DFT results

Zr2Te in P-3m1, #164 by PBEsol (remark: without LO-TO splitting) -> maximum zone-center phonon frequency (no LO-TO splitting) 242 1/cm
Ta2Ru3In in P4/mmm by PBEsol (remark: without LO-TO splitting) -> maximum zone-center phonon frequency (no LO-TO splitting) 223 1/cm
Cu2ZnGeTe3S in Cm, #8, +3.6% [010] uniaxial strain by PET-OMAD-S (machine-learned potential) (remark: without LO-TO splitting) -> maximum zone-center phonon frequency (no LO-TO splitting) 302 1/cm
ScHBrI in P63mc, #186 by rVV10 (remark: without LO-TO splitting) -> maximum zone-center phonon frequency (no LO-TO splitting) 896 1/cm
Pb2CdI6 in P-31m, at 1.5 GPa by LDA (remark: without LO-TO splitting) -> maximum zone-center phonon frequency (no LO-TO splitting) 137 1/cm
MgLuAlO4 in Imma by PBEsol (remark: without LO-TO splitting) -> maximum zone-center phonon frequency (no LO-TO splitting) 656 1/cm
Ir4NiAu in P4/mmm, #123 by HSE06 (remark: without LO-TO splitting) -> maximum zone-center phonon frequency (no LO-TO splitting) 249 1/cm
Al7As5Sb2 in R3m, #160 by r2SCAN (remark: without LO-TO splitting) -> maximum zone-center phonon frequency (no LO-TO splitting) 385 1/cm
ordered Mg0.2Hg0.4Cd0.4S in Imm2, #44, at the lattice parameters of MgHg2Zn2S5 by PET-OMAD-S (machine-learned potential) (remark: without LO-TO splitting) -> maximum zone-center phonon frequency (no LO-TO splitting) 417 1/cm
orthorhombic Sb2Se3, -1% [001] uniaxial strain by rVV10 (remark: without LO-TO splitting) -> maximum zone-center phonon frequency (no LO-TO splitting) 205 1/cm; vs experiment: unstrained Sb2Se3 (orthorhombic Pbnm, Pnma): highest zone-centre phonon = 213.3 cm⁻¹ (single crystal, Raman spectroscopy)
Rb2KZrOF5 in I4mm, #107 by r²SCAN+D3(BJ)-ATM (remark: without LO-TO splitting) -> maximum zone-center phonon frequency (no LO-TO splitting) 773 1/cm
TiPdIrAu in I-4m2, #119, at the lattice parameters of TiPdNiAu by SevenNet-0 (machine-learned potential) (remark: without LO-TO splitting) -> maximum zone-center phonon frequency (no LO-TO splitting) 180 1/cm
β-AuSe in C2/m, #12, +1% [001] uniaxial strain by HSE06+D3(BJ) (remark: without LO-TO splitting) -> maximum zone-center phonon frequency (no LO-TO splitting) 237 1/cm
rock-salt YN in Fm-3m, +3.6% shear strain between [001] and [110] by SG4 (remark: without LO-TO splitting) -> maximum zone-center phonon frequency (no LO-TO splitting) 203 1/cm
MoTe2 in P-6m2, #187 by rVV10 (remark: without LO-TO splitting) -> maximum zone-center phonon frequency (no LO-TO splitting) 270 1/cm; vs experiment: MoTe2 (P63/mmc): highest zone-centre phonon = 290 cm⁻¹ (micro-Raman)
CrB-type ZrAl in Cmcm by r2SCAN (remark: without LO-TO splitting) -> maximum zone-center phonon frequency (no LO-TO splitting) 395 1/cm
Mg2Hf2Ti in I4/mmm by HSE06 (remark: without LO-TO splitting) -> maximum zone-center phonon frequency (no LO-TO splitting) 238 1/cm
MgCd2Sn2Te5 in I-4m2, #119 by r2SCAN (remark: without LO-TO splitting) -> maximum zone-center phonon frequency (no LO-TO splitting) 261 1/cm
K2S2O5 in P21/m, #11, (001) biaxial strain, ε_∥ = -2.25%, ε_⊥ = 0 by PBEsol (remark: without LO-TO splitting) -> maximum zone-center phonon frequency (no LO-TO splitting) 1160 1/cm
EuZn2GaSi in I4mm, #107 by HSE06 (remark: without LO-TO splitting) -> maximum zone-center phonon frequency (no LO-TO splitting) 329 1/cm
HgSbP in Cm, #8, +1.6% [010] uniaxial strain by r²SCAN+D3(BJ) (remark: without LO-TO splitting) -> maximum zone-center phonon frequency (no LO-TO splitting) 348 1/cm
SiC in Amm2, #38 by HSE06 (remark: without LO-TO splitting) -> maximum zone-center phonon frequency (no LO-TO splitting) 788 1/cm; vs experiment: SiC (3C (zinc blende), F-43m): highest zone-centre phonon = 797.5 cm⁻¹ (292 K, FTIR reflectance)
Y3Ru2Ni in P4/mmm, #123, +2% equibiaxial strain in (110) by HSE06 (remark: without LO-TO splitting) -> maximum zone-center phonon frequency (no LO-TO splitting) 207 1/cm
CsAgF5 in C2/m, #12 by PET-MAD-S 1.6 (machine-learned potential) (remark: without LO-TO splitting) -> maximum zone-center phonon frequency (no LO-TO splitting) 601 1/cm